Calculated properties

BaAcGaO4 (barium actinium gallium oxide) (space group I4mm)
functional: HISS+SOC
calculated band gap: 5.03 eV

calcium metaniobate (space group C2/m), biaxial ε_∥ = -0.5%, (001) plane
functional: HSEsol
volume: 13.4 Å³ per atom
measured: unstrained CaNb2O6 (Pbcn): volume = 12.41 Å³/atom (diffraction)

Sc2WN4 (scandium tungsten nitride) (space group Fddd)
functional: DSH
calculated band gap: 2.01 eV

Ag4SnSb (space group C2/m)
functional: HSE06
remark: doubtful: the cells may differ in a second way, such as a distortion that only some of them made, so their differences needn't come from the stated change
density of states within about 0.2 eV of the Fermi level: 0.245 states/eV per atom

gamma-triphosphorus pentanitride
functional: DD-r²SCANH
calculated smallest direct gap: 5.517 eV

Pd-Rh-Al compound Pd2RhAl (space group P4/mmm)
functional: PBEsol+DMFT
calculated band gap: 0.00 eV

CsSrSb (cesium strontium antimonide) (space group P4/nmm)
functional: PBEsol
remark: without LO-TO splitting
highest zone-center phonon: 136 cm⁻¹

Hf2N2Se (space group Immm)
functional: r²SCAN
volume: 17.3 Å³ per atom

ZrPSe (space group Immm)
functional: PET-OMat-S (machine-learned potential)
formation energy: -1.12 eV per atom

YGaN2 (yttrium gallium nitride) (space group P-4m2)
functional: LDA
calculated band gap: 0.42 eV

CaBi2O6 (calcium bismuth oxide) (space group P-31m), biaxial ε_∥ = -1%, (0001) plane
functional: r²SCAN
volume: 14.6 Å³ per atom

LuScAs2O8 (space group I-4m2)
functional: r²SCAN
volume: 12.1 Å³ per atom

Ga3AsSb2 (space group P-3m1), using the In3AsSb2 cell parameters
functional: OFR2
density of states within about 0.2 eV of the Fermi level: 0.603 states/eV per atom

ordered Sc0.5Al0.5N (space group Pmmn), +3% uniaxial deformation along [100]
functional: rSCAN
energy relative to the unstrained cell: 12.56 meV/atom
uniaxial stress, positive in tension: 13.34 GPa

CsNa2P (cesium sodium phosphide) (space group R3m)
functional: LDA
remark: doubtful: it includes the strain energy of another functional's geometry
formation energy: -0.30 eV per atom

CaAg2SiSeS3 (space group P1)
functional: r²SCAN
formation energy: -0.93 eV per atom